DFT results

Within r²SCAN, orthorhombic CuSbS [Pnma, orthorhombic] is found to have an atomic volume of 22.5 Å3/atom. Within a Pourbaix diagram (r²SCAN+U, with tabulated energies of ions and oxides), ilmenite-type CuVO3 [R-3, rhombohedral] (pH: 7) is found to have a Pourbaix decomposition energy at pH 7 and 1.23 V of 0.19 eV atom⁻¹, an atomic fraction lost to dissolution or gas evolution at pH 7 and 1.23 V (excluding O and H) of 17 % and a volume of O-bearing solid corrosion products normalized to the volume of material consumed (pH 7, 1.23 V) of 1.5.